{"formula": "triclinic C18H12N2Se2", "sg": "P-1", "xc": "LDA", "density of states within about 0.4 eV of the Fermi level [states/eV per atom]": 0.060}
{"formula": "triclinic TaVSn2Se8", "sg": "P-1", "xc": "optB88-vdW", "density of states within about 0.4 eV of the Fermi level [states/eV per atom]": 0.456, "spin polarisation near the Fermi level [%]": 40.31, "largest spin moment on one atom [μB]": 1.593}
{"formula": "cubic YC12", "sg": "Fm-3m", "case": "fixed YB12 cell", "xc": "r²SCAN", "density of states within about 0.4 eV of the Fermi level [states/eV per atom]": 0.333}
{"formula": "cubic Sr2FeWO6", "sg": "Fm-3m", "case": "ferromagnetic", "xc": "PBEsol+SOC", "density of states within about 0.4 eV of the Fermi level [states/eV per atom]": 0.409, "largest spin moment on one atom [μB]": 1.604, "largest orbital moment on one atom, in size [μB]": 0.088, "measured": "Sr2FeWO6 (P21/c): ordered moment 3.86 μB (for Fe, 10 K, neutron powder diffraction)"}
{"formula": "Sc2IrNi2Pt", "sg": "P-1", "xc": "HSE12s", "density of states within about 0.4 eV of the Fermi level [states/eV per atom]": 0.599}
{"formula": "tetragonal K2ZrTaN6", "sg": "P4/mmm", "case": "33% unlike-species pairs, P4/mmm ordering", "xc": "r²SCAN", "density of states within about 0.4 eV of the Fermi level [states/eV per atom]": 0.993, "energy relative to the Fm-3m order [meV/atom]": 23.13}
{"formula": "Ta3Nb4C2N5", "sg": "R3m", "case": "at 12 GPa", "xc": "LDA", "density of states within about 0.4 eV of the Fermi level [states/eV per atom]": 0.375}
{"formula": "cubic TiCo2Ge", "sg": "Pm-3m", "xc": "SOGGA", "density of states within about 0.4 eV of the Fermi level [states/eV per atom]": 0.900, "spin polarisation near the Fermi level [%]": -6.89, "largest spin moment on one atom [μB]": 0.874}
{"formula": "orthorhombic Y3Au4As4", "sg": "Immm", "xc": "r²SCAN", "density of states within about 0.4 eV of the Fermi level [states/eV per atom]": 0.378}
{"formula": "trigonal Ni4Cu5Sn3", "sg": "P3m1", "xc": "PBEsol", "density of states within about 0.4 eV of the Fermi level [states/eV per atom]": 0.462}
{"formula": "orthorhombic PbSn2HgSe4", "sg": "Imma", "case": "46% unlike-species pairs, Imma ordering", "xc": "TM", "remark": "doubtful", "density of states within about 0.4 eV of the Fermi level [states/eV per atom]": 0.291}
{"formula": "tetragonal La3Pd2O7", "sg": "I4/mmm", "xc": "HSE06", "density of states within about 0.4 eV of the Fermi level [states/eV per atom]": 0.112}
{"formula": "trigonal Fe2Co3Ge", "sg": "P-3m1", "xc": "LDA", "density of states within about 0.4 eV of the Fermi level [states/eV per atom]": 1.139, "spin polarisation near the Fermi level [%]": -59.91, "largest spin moment on one atom [μB]": 2.540}
{"formula": "rhombohedral Nb3WSeTe7", "sg": "R3m", "xc": "r2SCAN+rVV10", "density of states within about 0.4 eV of the Fermi level [states/eV per atom]": 0.581}
{"formula": "triclinic HfPd3Te2Se6", "sg": "P1", "xc": "r²SCAN", "density of states within about 0.4 eV of the Fermi level [states/eV per atom]": 0.318}
{"formula": "rhombohedral Pt3PdSe8", "sg": "R-3m", "xc": "rMS-RPBEl", "density of states within about 0.4 eV of the Fermi level [states/eV per atom]": 0.129}